DFT results

Task: estimate the DFT-PBEsol result for MgGeN2 (P3m1) (+1.5% biaxial strain in the (0001) plane) (remark: doubtful: the gap is so narrow that the bands may be crossed or inverted).
Answer: computed minimum direct energy gap 0.094 eV
In the lab, MgGeN2 (Pna21) shows a band gap of 4.28 eV (film, optical transmittance).